Simulation summary

| formula | space group | system | experiment | functional | computed Eg [eV] |
|---|---|---|---|---|---|
| SnSi5Ge6 | Pmm2 | -1.5% uniaxial strain along [010] | - | PBEsol | 0.20 |
| GeSb2S2Te2 | - | sheet, +1.6% biaxial strain in its plane | - | HSE06@PBE | 1.26 |
| cubic antiperovskite Ca3SbN | - | - | - | LDA | 0.33 |
| monoclinic Ag2ZnSiSe4 | C2 | I-4-type ordering | - | PBE | 0.77 |
| orthorhombic Bi2Se3 | Pnma | -2.4% biaxial (010) strain at constant perpendicular cell length | unstrained Bi2Se3 (tetradymite, R-3m): band gap 0.27 eV (298 K) | LDA | 0.63 |
| tetragonal PbTiO3 | P4mm | - | - | HSE06 | 2.88 |
| tetragonal SnGeSi14 | P-42m | - | - | PBE | 0.32 |
| PbSiO4 | Pmn21 | - | - | HSE06@PBE | 1.23 |
| trigonal Ga5AlN6 | P3m1 | - | - | HSE06@PBE | 3.21 |
| cubic BaTiO3 | Pm-3m | at 4 GPa | BaTiO3 (Pm-3m) at ambient pressure: band gap 3.41 eV (thermal gap from high-temperature equilibrium conductivity (above 600 C), conductivity minimum vs PO2) | PBE | 1.90 |
| NaCl | P63/mmc | started as P-62m | NaCl (cubic, Fm-3m): band gap 8.8 eV | PBE | 4.40 |
| monoclinic Hg2SO4 | P2/c | -2% isotropic strain within the (001) plane | - | PBE0@PBE | 3.95 |
| NiPS3 | C2/m | - | band gap 1.6 eV (monoclinic, approximate) | HSE06 | 2.83 |
| trigonal NbS2 | P-3m1 | fixed PtS2 cell | unstrained NbS2 (P63/mmc): band gap 0 eV (a metal, no gap) | PBE+D3(BJ) | 0.00 |
| orthorhombic Pb2BiTaO6 | Amm2 | under +3.38% shear between [001] and [100] | - | LDA | 1.40 |
| trigonal ScBN2 | P3m1 | at 5 GPa | - | PBE0 | 3.97 |
| orthorhombic GeSiO4 | Cmmm | +1% isotropic strain within the (100) plane | - | GW (G0W0 from PBE) | 5.20 |
| Pd2SeS3 | Pc | +1.6% biaxial strain in the (001) plane, other dimensions held | - | PBE | 0.00 |
| monoclinic Ag3VO4 | C2/c | -1.5% isotropic strain within the (001) plane | - | HSE06 | 2.05 |
| tetragonal Ca2TiSnO6 | P4/mmm | - | - | r2SCAN | 2.32 |
| monoclinic Sc4YAlN6 | C2 | - | - | LDA | 0.17 |
| hexagonal CaHgOS | P63mc | -0.8% isotropic strain within the (0001) plane | - | PBEsol | 0.73 |
| MgHgS2 | R3m | -2.4% uniaxial strain along [11-20], other dimensions held | - | HSE06@PBE | 1.79 |
| scheelite-type HfSiO4 | - | - | HfSiO4 (amorphous): band gap 6.0 eV | PBE0@PBE | 7.61 |